Simulation summary

| crystal | symmetry | system | method | volume [Å³/atom] | experimental value |
|---|---|---|---|---|---|
| Li2GeS3 | Cmc21 | - | MACE-MPA-0+D3(BJ) (machine-learned potential) | 19.7 | - |
| Y6InAlN8 | C2/m | - | PET-MAD-S 1.6+D3(BJ) (machine-learned potential) | 13.4 | - |
| CoPtFe2 | Pmmm | - | DFT-PBEsol | 12.2 | - |
| B1 PbSe | - | - | PET-OMAD-S (machine-learned potential) | 28.4 | volume 28.45 Å³/atom (120 K, diffraction) |
| AlSb | F-43m | - | MACE-MPA-0 (machine-learned potential) | 29.9 | volume 28.86 Å³/atom (diffraction) |
| ordered Hg0.5Zn0.5S | P3m1 | - | DFT (LDA) | 21.6 | - |
| K2SeBr6 | Fm-3m | -1% biaxial strain in the (001) plane | PET-OMAD-S (machine-learned potential) | 30.5 | unstrained K2SeBr6 (Fm-3m): volume 30.91 Å³/atom (diffraction) |
| CaSrSn2O6 | P4/mmm | - | DFT-PBE | 13.6 | - |
| Ta2VMoC2 | P3m1 | - | DFT-PBEsol | 12.6 | - |
| CoPtNi2 | C2/m | - | EAM (force field) | 11.6 | - |
| FeAg | R-3m | - | EAM (force field) | 14.9 | - |
| PtPd2NiSi2 | P-4m2 | -1.5% biaxial strain in the (100) plane | PET-OMat-S (machine-learned potential) | 14.8 | - |
| SrCuSb | P63/mmc | under biaxial strain of +1% in the (0001) plane | PET-MAD-S 1.6 (machine-learned potential) | 26.4 | - |
| GaAlO3 | R3 | under biaxial strain of +1.5% in the (0001) plane | PET-OMat-S (machine-learned potential) | 10.0 | - |
| V3WNi2C | Fd-3m | - | DFT-PBE | 12.1 | - |
| ordered In0.5Ga0.5As | Cm | under biaxial strain of -2% in the (001) plane | DFT-PBEsol | 24.7 | - |
| FeMnSSe | R3m | under biaxial strain of -1.2% in the (10-10) plane | MACE-MPA-0 (machine-learned potential) | 17.3 | - |
| rock-salt NaF | Fm-3m | +0.75% biaxial strain in the (111) plane | DFT-PBE | 13.0 | unstrained NaF (Fm-3m): volume 12.49 Å³/atom (341 K, diffraction) |
| Fe6Co5Ni | Pmmm | uniaxial strain ε = -0.8% along [010] | MACE-MPA-0 (machine-learned potential) | 11.7 | - |
| ordered Ge0.5Si0.5O2 | F-43m | - | MACE-MPA-0 (machine-learned potential) | 19.2 | - |
| In4AsSb3 | R3m | - | DFT-PBE | 35.1 | - |
| ordered Mg0.5Zn0.5O | R3m | - | DFT-PBE | 12.5 | - |
| CdSnMgO3 | Pmm2 | at p = 12 GPa | DFT (r2SCAN) | 12.2 | - |
| Ba2N | R-3m | - | DFT-PBE | 35.4 | volume 35.03 Å³/atom (293 K, diffraction) |
| SrLaZnTaO6 | F-43m | - | PBEsol+U | 12.7 | - |
| SnGe3 | P63mc | - | PET-OMat-S (machine-learned potential) | 27.1 | - |
| Zn6AlSb | R-3m | - | PET-OMAD-S (machine-learned potential) | 17.1 | - |
| SnSi2O6 | C2/c | under biaxial strain of -1% in the (100) plane | DFT-PBEsol | 12.1 | - |
| ZrCuHg2 | F-43m | under biaxial strain of +3% in the (001) plane | PET-MAD-S 1.6 (machine-learned potential) | 18.9 | unstrained ZrCuHg2 (F-43m): volume 21.07 Å³/atom (diffraction) |
| ordered Ga0.5In1.5O3 | Pm | uniaxial strain ε = +2% along [100] | DFT-PBEsol | 12.5 | - |
| AgNaO | P4/mmm | at p = 2.5 GPa | DFT-PBEsol | 14.7 | AgNaO (I-4m2) at ambient pressure: volume 17.37 Å³/atom (diffraction) |
| CoCuNi | P3m1 | - | DFT-PBEsol | 10.7 | - |